First-principles data

1. ordered Zn0.5Cd0.5Ga2O4 [F-43m]: GGA-PBEsol average electronic part of the relative permittivity 4.389, direction-averaged n(0) 2.095, birefringence Δn (ne − no) 0.000
2. ordered Si0.75Ge0.25C [P-43m]: GGA-PBEsol average electronic part of the relative permittivity 7.385, direction-averaged n(0) 2.717, birefringence Δn (ne − no) 0.000
3. ordered Hf0.5Ti0.5O2 [I-4m2]: GGA-PBEsol average electronic part of the relative permittivity 5.413, direction-averaged n(0) 2.327, birefringence Δn (ne − no) -0.144 [experimental value: Hf0.5Ti0.5O2 (orthorhombic, Pbcn): refractive index = 2.08 (film, at 550 nm, as deposited, XPS Hf:Ti 0.48:0.52)]
4. ordered Ga0.25Al0.75P0.25Sb0.5As0.25 [Pm]: GGA-PBEsol (remark: doubtful) average electronic part of the relative permittivity 11.73, direction-averaged n(0) 3.425
5. ordered SrTe0.5S0.5 [P4/mmm]: GGA-PBE average electronic part of the relative permittivity 5.492, direction-averaged n(0) 2.344
6. ordered LiBr0.25Cl0.75 [Pm-3m]: r²SCAN average electronic part of the relative permittivity 2.921, direction-averaged n(0) 1.709, birefringence Δn (ne − no) 0.000
7. PbFCl-type SrFCl: GGA-PBE average electronic part of the relative permittivity 2.864, direction-averaged n(0) 1.692, birefringence Δn (ne − no) -0.018 [experimental value: electronic permittivity = 2.645 (along c), refractive index = 1.63 (at 589 nm, along c, grain immersion in white light)]
8. strontium titanium oxide SrTiO3 [P4mm]: GGA-PBEsol average electronic part of the relative permittivity 6.265, direction-averaged n(0) 2.503 [experimental value: SrTiO3 (Pm-3m): electronic permittivity = 6.1 (from refractive index squared), refractive index = 2.417 (at 580 nm)]
9. K-Au-Bi compound K2AuBi [Cmcm]: GGA-PBE (remark: doubtful) average electronic part of the relative permittivity 9.392, direction-averaged n(0) 3.065
10. ordered Sr0.5Ca0.5MgO4 [P-1]: GGA-PBEsol average electronic part of the relative permittivity 3.320, direction-averaged n(0) 1.822
11. HfGeO4 [Cmmm]: GGA-PBE average electronic part of the relative permittivity 4.708, direction-averaged n(0) 2.170
12. Se5S [C2]: PBE+D3(BJ) (remark: doubtful) average electronic part of the relative permittivity 16.91, direction-averaged n(0) 4.112
13. SiGe2N4 [P2_1/m]: r²SCAN average electronic part of the relative permittivity 4.489, direction-averaged n(0) 2.119
14. lithium bismuth antimonide Li9Bi2Sb [Immm]: GGA-PBEsol (remark: doubtful) average electronic part of the relative permittivity 11.58, direction-averaged n(0) 3.403
15. yttrium lutetium oxide YLuO3 [C2/m]: GGA-PBEsol average electronic part of the relative permittivity 4.564, direction-averaged n(0) 2.136
16. rock-salt LiBr [Fm-3m]: GGA-PBEsol average electronic part of the relative permittivity 3.564, direction-averaged n(0) 1.888, birefringence Δn (ne − no) 0.000 [experimental value: electronic permittivity = 3.2 (table mostly at 300 K), refractive index = 1.778 (cubic, single crystal, at 1000 nm, 298 K)]
17. ordered MgTe0.5Se0.5 [P-4m2]: GGA-PBEsol average electronic part of the relative permittivity 5.239, direction-averaged n(0) 2.289
18. yttrium scandium indium nitride YScInN3 [I4mm]: GGA-PBE (remark: doubtful) average electronic part of the relative permittivity 10.66, direction-averaged n(0) 3.265
19. geikielite (MgTiO3) [R-3]: GGA-PBEsol average electronic part of the relative permittivity 4.744, direction-averaged n(0) 2.178, birefringence Δn (ne − no) -0.301 [experimental value: refractive index = 2.19 (geikielite (hexagonal), mean index)]
20. ordered Sc0.25Al0.75N [P-43m]: GGA-PBEsol average electronic part of the relative permittivity 5.379
21. scandium indium gallium nitride Sc3In2GaN6 [R3]: GGA-PBE average electronic part of the relative permittivity 6.894, direction-averaged n(0) 2.626
22. rutile MgF2 [P4_2/mnm]: r²SCAN average electronic part of the relative permittivity 1.951, direction-averaged n(0) 1.397, birefringence Δn (ne − no) 0.013 [experimental value: electronic permittivity = 1.9 (rutile), refractive index = 1.39 (at 633 nm), size of the birefringence = 0.012 (single crystal, at 589.3 nm)]
23. Sc3CuS3TeSe [P-6]: GGA-PBE average electronic part of the relative permittivity 6.291, direction-averaged n(0) 2.508
24. ordered Sn0.25Ge0.75S1.5Se0.5 [P1]: GGA-PBEsol average electronic part of the relative permittivity 6.540, direction-averaged n(0) 2.557